{"compound": "TiV3O9", "space_group": "Cc, monoclinic", "method": "r2SCAN+U", "density ρ [g/cm³]": 2.85, "formation energy with respect to competing phases [meV atom⁻¹]": 46}
{"compound": "ScTaC", "space_group": "P-3m1", "method": "r²SCAN", "volume [Å³/atom]": 15.4}
{"compound": "NdCuOTe", "space_group": "P4/nmm, tetragonal", "system": "(103) facet", "method": "r2SCAN+rVV10", "surface energy γ [J/m2]": 0.86}
{"compound": "Zn3Cr3O8", "space_group": "R-3m, rhombohedral", "method": "r²SCAN", "net magnetization [μB/atom]": 0.57}
{"compound": "Cu2TiTe3", "space_group": "C2/m, monoclinic", "method": "PBEsol", "volume [Å³/atom]": 22.4, "experiment": "volume = 23.34 Å³/atom (diffraction)"}
{"compound": "Co7Pt6", "space_group": "R-3m, rhombohedral", "method": "r²SCAN", "maximum local magnetic moment [Bohr magnetons]": 2.15, "saturation magnetisation μ_0M_s [T]": 1.11, "absolute DOS spin polarization at E_F [%]": 69, "ferromagnetic stabilization energy relative to the lowest competing magnetic order [meV per magnetic atom]": 39}
{"compound": "ScHf2N3", "space_group": "C2/m", "method": "r²SCAN", "electrical resistivity of a square nanowire 8 nm wide at room temperature (r2SCAN) [uOhm cm]": 27.3}
{"compound": "Cu2CdO4", "space_group": "I41/a", "method": "AMSET without the carriers' screening of phonons (r2SCAN's bands fitted to HSE06's, with spin-orbit coupling)", "polar optical phonon (POP) fraction of intrinsic electron scattering at room temperature [%]": 98, "best-to-worst-axis S²σ ratio at room temperature from AMSET, at the electron concentration that maximizes the best-axis S²σ": 2.1, "peak n-type thermoelectric power factor S²σ at room temperature along the most favorable axis, from AMSET [μW/(cm K²)]": 10.4, "σ (AMSET, n_e = 10¹⁹ cm⁻³, T = 300 K) [S/cm]": 26, "AMSET-calculated mobility at room temperature for an electron concentration of 10¹⁹ cm⁻³ [cm²/(V s)]": 17}
{"compound": "hexagonal Al4SiC4", "method": "r2SCAN, Reuss's bound at 300 K", "Reuss bulk modulus K_R at room temperature (r2SCAN) [GPa]": 173.7, "experiment": "bulk modulus = 182 GPa (powder, 295 K, energy-dispersive synchrotron X-ray diffraction to 6 GPa)"}
{"compound": "Mg3HgTe4", "space_group": "P-43m, cubic", "method": "r²SCAN", "high-frequency dielectric constant ε_∞": 6.29}
{"compound": "LaMg4Zn2", "space_group": "Pnnm, orthorhombic", "method": "r²SCAN", "shear modulus [GPa]": 21, "tensile modulus [GPa]": 54}
{"compound": "Tb2(CN2)NBr", "space_group": "Cmmm", "method": "Meep, on r2SCAN with the gap of HSE06", "polarization extinction ratio (PER) of the wire grid at 248 nm [dB]": 13.8, "wire-grid transmittance T at λ = 248 nm [%]": 57}